{"formula": "rhombohedral Ag1 Au4 Ba1 In2", "sg": "R-3m, No. 166", "xc": "DFT (r2SCAN)", "distance between the nearest gold and indium atoms [Å]": 2.81, "distance between the nearest silver and gold atoms [Å]": 2.84, "distance between the nearest barium and gold atoms [Å]": 3.40}
{"formula": "KCu2TcBr8", "sg": "P-1", "xc": "r2SCAN+U+rVV10", "net spin moment [μB per atom]": 0.00}
{"formula": "triclinic C6H17Cl3GeO2P2", "sg": "P-1, No. 2", "xc": "r2SCAN+rVV10", "electron occupation of the 4s subshell per germanium atom": 1.8, "DOS-weighted average of E − E_VBM over occupied Ge 4s states [eV]": -5.53, "electron occupation of the 4p subshell per germanium atom": 1.4, "DOS-weighted average of E − E_VBM over occupied Ge 4p states [eV]": -2.76, "electron occupation of the 1s subshell per hydrogen atom": 0.6, "DOS-weighted average of E − E_VBM over occupied H 1s states [eV]": -5.43}
{"formula": "monoclinic Ba1 Li1 O5 Pu1", "sg": "C2/c, No. 15", "xc": "r2SCAN shifted to the HSE06 gap", "direct absorption onset at α = 1 μm⁻¹ [eV]": 3.36, "calculated absorption onset relative to the band gap [eV]": 0.24, "direct absorption onset at α = 10 μm⁻¹ [eV]": 3.53, "direct absorption coefficient at 589 nm [per μm]": 0.00, "ideal PCE at 0.5 μm absorber thickness (direct transitions only) [%]": 2.0}
{"formula": "Y3GaTe6", "sg": "Cmc21", "xc": "r2SCAN+rVV10", "shear modulus G [GPa]": 22.2, "Young's modulus of elasticity [GPa]": 57.2, "Poisson's ratio σ": 0.29, "ρ [g/cm3]": 5.70, "bulk modulus −V(∂P/∂V) [GPa]": 45.2, "universal elastic anisotropy (AU)": 0.42}
{"formula": "Ac6PuO12", "sg": "R-3", "xc": "r2SCAN+U", "electron occupation of the 5f subshell per plutonium atom": 4.7, "DOS-weighted average of E − E_VBM over occupied Pu 5f states [eV]": -1.92, "electron occupation of the 2p subshell per oxygen atom": 4.6, "DOS-weighted average of E − E_VBM over occupied O 2p states [eV]": -1.74}
{"formula": "cubic In2 Rh1 Ru1", "sg": "Fm-3m, No. 225", "xc": "DFT (r2SCAN)", "distance between the nearest rhodium and indium atoms [Å]": 2.77, "distance between the nearest ruthenium and indium atoms [Å]": 2.77}
{"formula": "monoclinic Cd2 Cl12 Tl5", "sg": "C2/m, No. 12", "xc": "r2SCAN+rVV10", "Bader partial charge averaged over Tl sites [e]": 0.94, "Bader partial charge averaged over Cd sites [e]": 1.22, "Bader partial charge averaged over Cl sites [e]": -0.60}
{"formula": "RbTlCuBr4", "sg": "P-1", "xc": "r2SCAN+rVV10", "ΔEf [eV/atom]": -1.00}
{"formula": "tetragonal Au1 Hf1 Pd1 Pt1", "sg": "I-4m2, No. 119", "xc": "DFT (r2SCAN)", "remark": "metallic, and in good metals electrons carry most of the heat", "carrier thermal conductivity at room temperature according to the Wiedemann–Franz law [W/(m·K)]": 86, "ratio of bulk to shear moduli (K/G)": 2.47, "longitudinal sound velocity vL [km s⁻¹]": 4.31, "shear-wave speed cs [km s⁻¹]": 2.21, "Debye sound velocity vD [km s⁻¹]": 2.47, "Debye characteristic temperature [K]": 289, "minimum lattice thermal conductivity [W/(m·K)]": 0.75}
{"formula": "Zr3SnC2 MAX phase", "xc": "DFT (r2SCAN)", "Im ε_inter at ħω = 0.5 eV": 31, "Im ε_inter at ħω = 0.75 eV": 25, "Im ε_inter at ħω = 1 eV": 24, "Im ε_inter at ħω = 1.25 eV": 24, "Im ε_inter at ħω = 1.5 eV": 24, "Im ε_inter at ħω = 2 eV": 18}
{"formula": "monoclinic Co1 Rh1 Zr2", "sg": "P21/m, No. 11", "xc": "DFT (r2SCAN)", "remark": "metallic, and in good metals electrons carry most of the heat", "ratio of bulk to shear moduli (K/G)": 2.97, "longitudinal sound velocity vL [km s⁻¹]": 5.02, "shear-wave speed cs [km s⁻¹]": 2.42, "Debye sound velocity vD [km s⁻¹]": 2.72, "Debye characteristic temperature [K]": 314, "minimum lattice thermal conductivity [W/(m·K)]": 0.82}
{"formula": "BaFe2Se3", "sg": "Pm", "measured": "BaFe2Se3 (Pnma): bulk modulus = 33 GPa (powder, synchrotron X-ray diffraction in a diamond anvil cell with helium)", "xc": "r2SCAN+rVV10", "slope of Eg versus pressure [meV/GPa]": -89.0, "calculated derivative of the band gap with respect to ln V [eV]": 3.26, "calculated direct band gap deformation potential ∂Eg,dir/∂ln V [eV]": 2.87, "volume dependence of the magnetic moment, ∂ln m/∂ln V": 0.20, "bulk modulus −V(∂P/∂V) [GPa]": 36.6}
{"formula": "tetragonal Ba1 Cr1 O5 Sr2", "sg": "I4/mcm, No. 140", "xc": "r2SCAN+U", "DOS effective mass md* of the conduction band [m_0]": 3.1, "effective density of states in the conduction band at room temperature [cm⁻³]": 1.4e+20, "energy of the next same-spin conduction band above the lowest conduction band [eV]": 0.71, "hole effective mass [m_0]": 27, "hole DOS effective mass [m_0]": 22, "effective valence band density of states (300 K) [cm⁻³]": 2.6e+21}
{"formula": "monoclinic As4 Hf1 Ni3 Pd1 Ti1 Zr1", "sg": "Pm, No. 6", "xc": "DFT (r2SCAN)", "electron occupation of the 5d subshell per hafnium atom": 3.2, "centroid of the occupied Hf 5d PDOS (EF = 0) [eV]": -3.23, "electron occupation of the 4d subshell per zirconium atom": 3.1, "centroid of the occupied Zr 4d PDOS (EF = 0) [eV]": -3.02, "electron occupation of the 3d subshell per titanium atom": 3.0, "centroid of the occupied Ti 3d PDOS (EF = 0) [eV]": -2.34}
{"formula": "tetragonal Co2 Ge2 Sr1", "sg": "I4/mmm, No. 139", "xc": "DFT (r2SCAN)", "ΔEf [eV/atom]": -0.36}